Simulation summary

We ran M08-HX on the point defect S_O in PbO2 in Pnnm, orthorhombic (1 out of 16) and found that its calculated widest gap in the density of states around E_F is 2.443 eV and its calculated E_LUMO − E_HOMO is 2.443 eV. In experiments on undoped PbO2 (β, P42/mnm), the optical gap is 1.7 eV.
When BiInK2Br6 in R3, rhombohedral is calculated with r²SCAN, the calculated widest gap in the density of states around E_F is 2.098 eV and the calculated E_LUMO − E_HOMO is 2.098 eV.
We ran EV93 on the point defect Pt_Ga in zinc blende GaN in F-43m, cubic (1 out of 27) and found that its calculated widest gap in the density of states around E_F is 0.474 eV and its calculated E_LUMO − E_HOMO is 0.474 eV. In the lab, undoped GaN (zincblende, F-43m) shows a band gap of 3.3 eV (0 K, direct).
We ran GW (G0W0 from r2SCAN) on a neutral O vacancy (site 4 of 5) in LiMnPO5 in P-1 (32-atom cell) and found that its calculated widest gap in the density of states around E_F is 2.745 eV and its calculated E_LUMO − E_HOMO is 2.745 eV.
When Li substituting for Mg (site 1 of 2) in Mg2MoInO6 in R3 (1 in 8) is calculated with PBE0-1/3 (remark: doubtful), the calculated widest gap in the density of states around E_F is 3.316 eV.
When SrB2PbO6 in R-3, rhombohedral is calculated with HSE06 (remark: doubtful), the calculated widest gap in the density of states around E_F is 3.588 eV.
We ran DD-r2SCANH on the neutral point defect V_B in AlBaBO3F2 in P6_3/m, hexagonal (48 atoms per supercell) (remark: doubtful) and found that its calculated widest gap in the density of states around E_F is 5.568 eV. When undoped AlBaBO3F2 (P-62c) is measured, the optical gap is 7.52 eV (UV absorption edge).
We ran DSH on Al2In3Sc3N8 in P3m1, trigonal and found that its calculated widest gap in the density of states around E_F is 3.131 eV and its calculated E_LUMO − E_HOMO is 3.131 eV.